First-principles data

Q: What does DFT (r2SCAN) give for Mn2TaB4 in Immm, No. 71?
A: The volume per atom is 8.8 Å^3/atom.

Task: estimate the DFT (r2SCAN) result for FeMn3As2 in Ibam, No. 72.
Answer: volume per atom 15.1 Å^3/atom

Task: estimate the r²SCAN+rVV10 result for C6H18Cl4P2Re in P2_1/c, No. 14.
Answer: volume per atom 11.4 Å^3/atom
Experiment gives it a volume of 11.84 Å³/atom (213 K, diffraction).

Task: estimate the DFT (r2SCAN) result for YCoGa3Ge in I4mm.
Answer: volume per atom 17.2 Å^3/atom

Q: What does DFT (r2SCAN) give for IrNiHfSc in F-43m, No. 216?
A: The volume per atom is 16.5 Å^3/atom.

Q: What does DFT (r2SCAN) give for RhZn2Ge2 in C2/m?
A: The volume per atom is 15.9 Å^3/atom.

Task: estimate the DFT (r2SCAN) result for AlAgSrF6 in P-31c, No. 163.
Answer: volume per atom 14.6 Å^3/atom

Q: What does DFT (r2SCAN) give for Ga3Ir4Mg in R-3m, No. 166?
A: The volume per atom is 13.9 Å^3/atom.

Task: estimate the DFT (r2SCAN) result for AlCuAu2 in P4/mmm, No. 123.
Answer: volume per atom 15.2 Å^3/atom

Task: estimate the DFT (r2SCAN) result for Sn2Ni8Ge in Immm, No. 71.
Answer: volume per atom 12.9 Å^3/atom

Task: estimate the r²SCAN+rVV10 result for C12H8CdN2O4S in P-42_1m, No. 113.
Answer: volume per atom 12.0 Å^3/atom

Task: estimate the DFT (r2SCAN) result for LiFeAlH6 in P63.
Answer: volume per atom 7.8 Å^3/atom

Q: What does DFT (r2SCAN) give for GaSrO2Cl in C2/m, No. 12?
A: The volume per atom is 17.8 Å^3/atom.

Q: What does DFT (r2SCAN) give for tetragonal cesium azide in I4/mcm, No. 140?
A: The volume per atom is 21.8 Å^3/atom.

Q: What does DFT (r2SCAN) give for Na2AcOsO6 in P21/c?
A: The volume per atom is 13.9 Å^3/atom.

Task: estimate the DFT (r2SCAN) result for Sn2Ag2Ca in I4/mmm, No. 139.
Answer: volume per atom 24.5 Å^3/atom

Task: estimate the r²SCAN+U result for VMnF5 in Immm, No. 71.
Answer: volume per atom 13.7 Å^3/atom

Task: estimate the DFT (r2SCAN) result for AlAu4Mg2Sc in R-3m, No. 166.
Answer: volume per atom 17.6 Å^3/atom

Task: estimate the DFT (r2SCAN) result for W2TaB4 in Immm, No. 71.
Answer: volume per atom 9.8 Å^3/atom

Task: estimate the r²SCAN+rVV10 result for C4H10Cl2N10Zn in C2/c, No. 15.
Answer: volume per atom 10.6 Å^3/atom
Measurements on it find a volume of 11.06 Å³/atom (120 K, diffraction).

Q: What does r²SCAN+rVV10 give for carbon in P6_3/mmc, No. 194?
A: The volume per atom is 8.9 Å^3/atom.
As measured, C (Fd-3m) has a volume of 5.67 Å³/atom (303 K, diffraction).

Task: estimate the r²SCAN+rVV10 result for Np2CdRb2Se6 in C2/m, No. 12.
Answer: volume per atom 32.5 Å^3/atom

Q: What does r²SCAN+rVV10 give for 1T-Gd2CBr2?
A: The volume per atom is 24.4 Å^3/atom.

Q: What does r²SCAN+rVV10 give for HgIn2Te2 in P21/m?
A: The volume per atom is 30.1 Å^3/atom.

Q: What does DFT (r2SCAN) give for CeScSi-type TiTbGe?
A: The volume per atom is 21.2 Å^3/atom.
When TiTbGe (P4/nmm) is measured, the volume is 21.07 Å³/atom (diffraction).

Q: What does DFT (r2SCAN) give for Np2PdBaS4 in Cmcm, No. 63?
A: The volume per atom is 24.5 Å^3/atom.

Q: What does DFT (r2SCAN) give for PdTi6S12 in C2/m?
A: The volume per atom is 18.9 Å^3/atom.

Q: What does DFT (r2SCAN) give for BaZn2SnGe in I4mm?
A: The volume per atom is 23.8 Å^3/atom.

Q: What does r²SCAN+U give for PuLiF6 in R-3, No. 148?
A: The volume per atom is 13.8 Å^3/atom.

Task: estimate the r²SCAN+rVV10 result for C16H14Br2S2 in P1, No. 1.
Answer: volume per atom 11.0 Å^3/atom

Q: What does r²SCAN+rVV10 give for aluminum iodide in P2_1/c, No. 14?
A: The volume per atom is 40.9 Å^3/atom.
Experimentally, AlI3 (P21/c) has a volume of 41.17 Å³/atom (diffraction).

Q: What does r²SCAN+U give for NiCo2RhO6 in R3?
A: The volume per atom is 9.6 Å^3/atom.